Simulation summary

| crystal | space group | system | method | average volume per atom [Å³ per atom] | experiment |
|---|---|---|---|---|---|
| HgO (mercury(II) oxide) | I4₁/acd | - | r2SCAN+rVV10 | 17.9 | HgO (Imm2): volume = 16.13 Å³/atom (diffraction) |
| Th2Pt5In4 | R3m | - | r2SCAN | 21.8 | - |
| NH₄Cu₂F₅ | Cc | - | r2SCAN | 9.8 | - |
| Ba2InGaO5 | Imma | - | r2SCAN | 15.7 | - |
| Bi₂PdO₂S₂ | Immm | - | HSE06 | 18.2 | - |
| RbCuSe | Pmma | - | r2SCAN+rVV10 | 28.7 | - |
| Mn₃Be₂Al | P3̄m1 | - | r2SCAN | 11.4 | - |
| BaFe2GeP | I4mm | - | r2SCAN | 20.4 | - |
| Na2PtIn | F-43m | - | r2SCAN | 19.6 | - |
| Ca₂Pd₂Ge | Fdd2 | - | r2SCAN | 21.4 | - |
| RbKFe₂F₆ | I422 | - | r2SCAN+U | 14.3 | - |
| K₂SrWO₅ | Cmcm | - | r2SCAN | 16.7 | - |
| SrY₂BeO₅ | P1̄ | - | r2SCAN | 13.7 | - |
| CrNiRh | Cmmm | - | r2SCAN | 12.5 | - |
| HTB-FeF3 | Cmcm | - | r2SCAN+U | 14.9 | FeF3 (R-3c): volume = 12.98 Å³/atom (diffraction) |
| RbSr₂Nb₃O₁₀ | P4/mmm | - | PBE | 15.1 | volume = 14.48 Å³/atom (diffraction) |
| NaLiS | F4̄3m | - | r2SCANh | 19.5 | - |
| CoO(OH) (cobalt oxide hydroxide) | Pmn2₁ | treated as non-magnetic | r2SCAN+rVV10 | 6.8 | CoO(OH) (P63/mmc): volume = 7.77 Å³/atom (diffraction) |
| MgAl2Se4 | R-3m | - | r2SCAN | 24.6 | - |
| Li2Mn3F8 | P-1 | - | r2SCAN+U | 11.7 | - |
| HgCl (mercury(I) chloride) | P1̄ | - | r2SCAN+rVV10 | 26.2 | HgCl (I4/mmm): volume = 27.35 Å³/atom (diffraction) |
| SnClF (tin(II) chloride fluoride) | Pnma | - | r2SCAN+rVV10 | 20.7 | volume = 22.59 Å³/atom (diffraction) |
| perovskite barium uranate(IV) | Pnma | - | r2SCAN | 17.2 | - |
| CsAgO | I4/mmm | - | PBE | 28.5 | volume = 26.96 Å³/atom (diffraction) |
| Lu₂Sc₃O₇ | C2/m | - | PBE | 11.8 | - |
| CsCaYCl₆ | F4̄3m | - | PBE | 34.8 | - |
| Li₂MoAl | P4/nmm | - | r2SCAN | 17.3 | - |
| Cs₂K₂Ni₃In₅ | P3̄m1 | - | r2SCAN | 43.1 | - |
| CsBaPS₄ | P2₁/m | - | PBE | 32.0 | - |
| RbNd₂CuS₄ | Cmcm | - | r2SCAN | 25.3 | volume = 24.82 Å³/atom (diffraction) |
| KRuO3 | R-3c | - | r2SCAN+rVV10 | 14.3 | - |
| LiFe₄AlO₈ | C2/m | - | r2SCAN+U | 10.0 | - |